DFT results

| Compound | Space group | System | Functional | Cell volume per atom [Å^3/atom] | experimental value |
|---|---|---|---|---|---|
| SiGe | Iba2 | - | DFT (LDA) | 18.8 | - |
| r-BN | R3m | at 2 GPa | rev-vdW-DF2 | 8.5 | BN (F-43m) at ambient pressure: volume = 5.91 Å³/atom (diffraction) |
| Ba₄ClFN₂ | R3̄m | - | DFT (r2SCAN) | 25.3 | - |
| C₂InPdTi₄ | P6̄m2 | - | DFT (LDA) | 13.4 | - |